DFT results

We ran RPBE on Na2MnGe2Se6 (I4/mcm, No. 140) and found that its spin moment of manganese is 4.22 μB.
We ran RPBE on TbPO4 (I41/amd) (remark: of the electrons alone, at long wavelengths) and found that its n is 1.80 and its birefringence is 0.128. As measured, TbPO4 (I41/amd) has a refractive index of 1.866 (at 589 nm, along c).
When Cs2AgBiCl6 double perovskite is calculated with r²SCAN+rVV10, the isotropic modulus of rigidity is 11.8 GPa, the polycrystalline Young's modulus E is 31.5 GPa, the polycrystalline Poisson's ratio ν is 0.333, the elastic stiffness coefficient c11 is 54.1 GPa, the elastic stiffness coefficient c12 is 20.2 GPa and the elastic stiffness coefficient c13 is 20.2 GPa. Experiment gives it a C11 of 42.8 GPa (single crystal, 293 K, Brillouin light scattering) and a C12 of 21.2 GPa (single crystal, 293 K, Brillouin light scattering).
When the Pt-Pb compound PtPb (P6_3/mmc, No. 194) is calculated with r²SCAN+D3, the lattice constant a is 4.293 Å and the lattice parameter c is 5.496 Å. As measured, it has a = 4.26, c = 5.47 Å (B8_1).
We ran PBE+U on chromium fluoride (CrF2) (P2_1/c, No. 14) (remark: in its own antiferromagnetic order) and found that its net magnetic moment μ is 0.0 μ_B/atom.
When pyrite FeS2 is calculated with MACE-MPA-0 (a learned potential that was trained on PBE), at its own relaxed structure and not DFT's, the enthalpy of formation is -0.5 eV/atom. Measurements on it find a formation enthalpy of -172 kJ/mol (pyrite, 298 K).
We ran revPBE on Ni3TeO6 (R3, No. 146) and found that its lattice constant a is 5.183 Å and its lattice parameter c is 14.090 Å. In the lab, it shows a = 5.106, c = 13.762 Å (295 K, X-ray powder diffraction).
When fluorite CdF2 (Fm-3m) is calculated with BEEF-vdW, the elastic stiffness coefficient c33 is 155 GPa, the elastic stiffness coefficient c44 is 15.2 GPa and the elastic stiffness coefficient c66 is 15.2 GPa. In the lab, it shows a C44 of 21.75 GPa (fluorite, single crystal, 300 K, ultrasonic).
We ran r²SCAN0 on H4B2O4 (P2_1/c, No. 14) and found that its lattice constant a is 7.496 Å, its lattice parameter b is 7.635 Å, its lattice parameter c is 7.068 Å and its ∠(a, c) is 116.84 degrees.
We ran BLYP on chalcopyrite CdSnAs2 and found that its isotropic modulus of rigidity is 21.6 GPa, its polycrystalline Young's modulus E is 54.6 GPa, its polycrystalline Poisson's ratio ν is 0.265, its elastic stiffness coefficient c11 is 58.1 GPa, its elastic stiffness coefficient c12 is 28.9 GPa and its elastic stiffness coefficient c13 is 29.3 GPa. In the lab, it shows a Young's modulus of 75 GPa.
When CsNbB2O6 (Pmn2_1, No. 31) (geometry: r2SCAN) is calculated with LC-ωPBE, the computed direct gap Eg^dir is 10.64 eV.
When the Nb-Ga compound Nb5Ga3 (I4/mcm, No. 140) is calculated with BLYP, the enthalpy of formation is -0.2 eV/atom. In experiments on it, the formation enthalpy is -212 kJ/mol, or -0.2747 eV/atom (powder, high-temperature direct synthesis calorimetry).
We ran HSEsol on LaB6 (Pm-3m) and found that its enthalpy of formation is -0.6 eV/atom. When it is measured, the formation enthalpy is -400.4 kJ/mol, or -0.5928 eV/atom (298 K, solution calorimetry in Pt).
When gamma-WO3 is calculated with DFT (LDA), the volume is 13 Å3/atom. Experiment gives WO3 (P21/c) a volume of 13.22 Å³/atom (diffraction).
We ran r²SCAN+D4 on 2-MnP4 (P-1, No. 2) and found that its lattice constant a is 5.079 Å, its lattice parameter b is 5.793 Å, its lattice parameter c is 5.825 Å, its unit-cell parameter α is 107.23 degrees, its ∠(a, c) is 115.89 degrees and its interaxial angle gamma is 93.77 degrees. When MnP4 (P-1) is measured, a = 5.861, b = 5.104, c = 5.836 Å (diffraction, on the paper's own axes).
We ran optB86b-vdW on potassium copper indium selenide (K2CuIn3Se6) (C2/c, No. 15) and found that its volume is 29 Å3/atom. Experimentally, K2CuIn3Se6 (C2/c) has a volume of 28.88 Å³/atom (293 K, diffraction).